Compound	Symmetry	System	Theory	Remark	Calculated band gap E_g [eV]	experiment
rhombohedral arsenic triiodide	R-3, no. 148	-	PBE+D3(BJ)	-	1.98	band gap = 2.08 eV (293 K, indirect, optical absorption)
YLuO3	P3m1	+3.6% biaxial strain in the (0001) plane, other dimensions held	HSE06	-	5.33	-
trigonal PbTaAsO6	P312, no. 149	-	HSE06@PBE	-	2.79	-
CuAu-ordered Al0.5Ga0.5N	-	-	PBE0	-	4.68	-
tetragonal BBiO4	I-4, no. 82	-	HSE06@PBE	-	2.54	-
Fe3PtB4	Imm2	-	PBEsol	-	0.00	-
rhombohedral Ti4VN5	R-3m, no. 166	+1.5% (11-20) biaxial strain	LDA	-	0.00	-
orthorhombic ordered Sr0.5Ca0.5	Pmma, no. 51	-	PBE	-	0.00	-
trigonal YbMg2Bi2	P-3m1, no. 164	+2.4% equibiaxial strain in (0001), other strain components zero	HSE06	4f levels left out	0.59	unstrained YbMg2Bi2 (P-3m1): band gap = 0.3 eV (powder, thermal gap from Arrhenius fit of intrinsic resistivity)
orthorhombic MnPdF4	Cmmm, no. 65	opposite spins on successive (010) layers	PBEsol	-	0.00	-
As	-	sheet	MS2	-	0.56	-
orthorhombic ordered Sn0.5Ge0.5O2	Pmn21, no. 31	-1.6% (001) biaxial strain	HSE06@PBE	-	2.58	-
rhombohedral Pt2Co3Si10	R-3m, no. 166	-	PBE	-	0.00	-
monoclinic antimony pentoxide	P21/c, no. 14	+1.6% (100) biaxial strain	r²SCAN	doubtful	0.90	Sb2O5 (phase not stated): band gap = 3.0 eV (anodic passive film on the metal)
thortveitite-type indium disilicate	-	-2% (001) biaxial strain	PBEsol	-	2.99	-
Ni4SiGe3	Pm	+2% biaxial strain in the (001) plane, other dimensions held	r²SCAN	-	0.00	-
trigonal InGa3Al2N6	P3m1, no. 156	-1.5% (0001) biaxial strain	HSE06@PBE	-	2.13	-
NaInO2	R-3m	-	PBE0@PBE	-	2.91	NaInO2 (layered structure): band gap = 3.9 eV
tetragonal MgGeO2	P4/nmm, no. 129	-	HSE06	-	2.15	-
trigonal Pb3SeTe2	P-3m1, no. 164	-	WC	-	0.48	-
tetragonal SnPbO2	P4/nmm, no. 129	-	LDA	-	0.29	-
trigonal ScInAlN3	P3m1, no. 156	-1.5% axial strain in the [1-100] direction	MS2	-	2.02	-
PtTe	-	nanosheet	rev-vdW-DF2	-	0.00	-
hexagonal aluminum nitride	P63/mmc, no. 194	-	GW (G0W0 from PBE)	-	3.26	AlN (phase not stated): band gap = 6.2 eV (298 K, second group's measurement, ±0.1 eV, optical absorption)